Measurements on unstrained ZnS (F-43m) find a highest zone-centre phonon of 277 cm⁻¹ (Raman scattering at room temperature). At the PBEsol level, cubic zinc sulfide (-0.75% [111] uniaxial strain) (remark: without LO-TO splitting) shows a highest zone-center phonon frequency of 283 cm-1.
According to MACE-MPA-0 (machine-learned potential), PbCaZr2O6 (space group P4/mmm) (remark: without LO-TO splitting) has a highest zone-center phonon frequency of 774 cm-1.
At the PBE level, NiCuZn$_{2}$ (space group Pmmm, #47) ((010)-plane biaxial strain: +2.4%) (remark: without LO-TO splitting) shows a highest zone-center phonon frequency of 227 cm-1.
At the PET-OMat-S (machine-learned potential) level, Nb3VC2N2 (space group Cm) (remark: without LO-TO splitting) shows a highest zone-center phonon frequency of 641 cm-1.
At the LDA level, TiMoN$_{2}$ (space group P-3m1, #164) (remark: without LO-TO splitting) shows a highest zone-center phonon frequency of 643 cm-1.
According to PBE, CSiO$_{4}$ (space group Cmmm, #65) (remark: without LO-TO splitting) has a highest zone-center phonon frequency of 991 cm-1.
According to MACE-MPA-0 (machine-learned potential), ScGe$_{2}$TaO$_{6}$ (space group Fm-3m, #225) (remark: without LO-TO splitting) has a highest zone-center phonon frequency of 864 cm-1.
At the PBE level, Li4GeCS6 (space group Cm) (remark: without LO-TO splitting) shows a highest zone-center phonon frequency of 932 cm-1.
At the r²SCAN level, Ti$_{2}$InC MAX phase (remark: without LO-TO splitting) shows a highest zone-center phonon frequency of 632 cm-1.
At the EAM (force field) level, FeCo2PtNi4 (space group P4mm) (remark: without LO-TO splitting) shows a highest zone-center phonon frequency of 307 cm-1.
According to SevenNet-l3i5 (machine-learned potential), ordered Hf$_{0.25}$Zr$_{0.75}$S$_{2}$ (space group P-43m, #215) (remark: without LO-TO splitting) has a highest zone-center phonon frequency of 360 cm-1.
According to PBEsol, a free-standing 2D crystal of CdTiCl$_{6}$ (remark: without LO-TO splitting) has a highest zone-center phonon frequency of 375 cm-1.
At the PBEsol level, germanium carbide (GeC) (space group P6$_{3}$mc, #186) (using the SiC cell parameters) (remark: doubtful; without LO-TO splitting) shows a highest zone-center phonon frequency of 901 cm-1.
At the PBE level, niobium iron antimonide (NbFeSb) (space group F-43m, #216) (remark: without LO-TO splitting) shows a highest zone-center phonon frequency of 256 cm-1.
According to r²SCAN, GaAl$_{4}$P$_{4}$As (space group R3m, #160) (4 GPa) (remark: without LO-TO splitting) has a highest zone-center phonon frequency of 498 cm-1.
At the SevenNet-l3i5 (machine-learned potential) level, Ca2LaNbO6 (space group Fm-3m) (remark: without LO-TO splitting) shows a highest zone-center phonon frequency of 826 cm-1.
At the PET-OMAD-S+D3(BJ) (machine-learned potential) level, HgMg$_{2}$SeTe$_{2}$ (space group P3m1, #156) (ε$_{biax}$ = +2.4% in the (0001) plane, all other strains zero) (remark: without LO-TO splitting) shows a highest zone-center phonon frequency of 281 cm-1.
According to SevenNet-0 (machine-learned potential), TiNiGe$_{2}$Si$_{2}$ (space group F222, #22) (remark: without LO-TO splitting) has a highest zone-center phonon frequency of 273 cm-1.
At the LDA level, aluminum phosphate (AlPO$_{4}$) (space group I-4, #82) ((001)-plane biaxial strain: -1.5%) (remark: without LO-TO splitting) shows a highest zone-center phonon frequency of 1086 cm-1.
At the PET-MAD-S 1.6+D3(BJ) (machine-learned potential) level, InB$_{5}$N$_{5}$P (space group Cm, #8) (remark: without LO-TO splitting) shows a highest zone-center phonon frequency of 1395 cm-1.
According to PBEsol, YScIn$_{2}$N$_{4}$ (space group Pmmm, #47) (+2% [001] uniaxial strain) (remark: without LO-TO splitting) has a highest zone-center phonon frequency of 546 cm-1.
At the PET-MAD-S 1.6 (machine-learned potential) level, B2 PdIn ((001)-plane biaxial strain: +2%) (remark: without LO-TO splitting) shows a highest zone-center phonon frequency of 133 cm-1.
At the PET-OMat-S (machine-learned potential) level, Sc5FeN6 (space group P-3m1) (remark: without LO-TO splitting) shows a highest zone-center phonon frequency of 641 cm-1.
According to GFN1-xTB (tight binding), B2NP (space group P3m1) (+2% uniaxial strain along [0001]) (remark: without LO-TO splitting) has a highest zone-center phonon frequency of 912 cm-1.